DFT results

* Hg4S2SeTe (P3m1), P3m1 order with 30% unlike pairs: DFT (PBE) (remark: doubtful: it includes the strain energy of another functional's geometry) formation enthalpy -0.16 eV per atom
* RuNiSi2 (P21), -3% uniaxial strain along [001]: DFT (PBEsol) (remark: without LO-TO splitting) maximum zone-center phonon frequency (no LO-TO splitting) 445 cm⁻¹
* aluminum monoselenide, nanosheet: DFT-LDA electron affinity (EA) 3.79 eV
* CoF2 (P42/mnm): PBE+U largest local magnetic moment (spin contribution) 2.785 μB [observed: ordered moment 2.57 μB (for Co, at a low temperature)]
* Ba4Hf3VO12 (P4/mmm): DFT (r2SCAN) net magnetic moment μ 0.05 Bohr magnetons per atom
* AsGa2AlN4 (Pm, no. 6): PET-OMAD-S+D3(BJ) (machine-learned potential) formation enthalpy -0.43 eV per atom
* In6P2As3Sb (P3m1, no. 156): DFT (r2SCAN) atomic volume 23.1 Å³ per atom
* h-boron nitride (P6_3/mmc, no. 194), (0001)-plane biaxial strain: +2.4%: rev-vdW-DF2 unit-cell parameter a 2.570 Å, lattice parameter c 6.573 Å, ρ 2.192 g/cm^3, mean distance to the closest neighbouring atom 1.484 Å, min. B–1NN distance 1.484 Å, maximum first-shell bond length around boron 1.484 Å [observed: unstrained BN (hexagonal, P63/mmc): a = 2.51, c = 6.69 Å (293 K), density 2.27 g/cm³ (theoretical density)]
* WMoGeSi3 (P4mm, no. 99), (001)-plane biaxial strain: -2%: MACE-MPA-0 (machine-learned potential) elastic strain energy 21.37 meV/atom, mean biaxial stress (tension positive) -12.88 GPa
* CoAuCuIn (F-43m): DFT-LDA net magnetic moment μ 0.10 Bohr magnetons per atom
* S (P3121): DFT (PBE) elastic stiffness coefficient c33 90.71 GPa, elastic stiffness coefficient c44 0.69 GPa, ν (Hill average) 0.254 [observed: S (amorphous, glassy): Poisson's ratio 0.379 (273 K)]
* ruthenium iridium nickel silicide RuIr3Ni2Si3 (P3m1, no. 156), -1% [0001] uniaxial strain: DFT (r2SCAN) unit-cell parameter a 3.864 Å, lattice parameter c 9.871 Å, ρ 11.44 g/cm^3, mean distance to the closest neighbouring atom 2.352 Å, min. Si–1NN distance 2.249 Å, maximum first-shell bond length around silicon 2.650 Å
* ordered Ge0.5Si0.5O2 (Fmmm, no. 69), pressurized to 8 GPa: PET-OMat-S+D3(BJ) (machine-learned potential) atomic volume 18.3 Å³ per atom
* InGaPAs (Pmm2, no. 25), (100)-plane biaxial strain: -0.5%: PET-MAD-S 1.6+D3(BJ) (machine-learned potential) lowest optical-branch frequency at the BZ center (negative for an imaginary mode) 73.13 cm⁻¹
* Hg2PbS2Se (I-4m2): PBE+D3(BJ) average electron effective mass 0.30 m0
* β-Si3N4 (P63/m), +1% biaxial strain in the (0001) plane: GFN1-xTB (tight binding) average electron effective mass 1.23 m0 [observed: Si3N4 (amorphous): electron mass 0.5 m_e (film, approximate value)]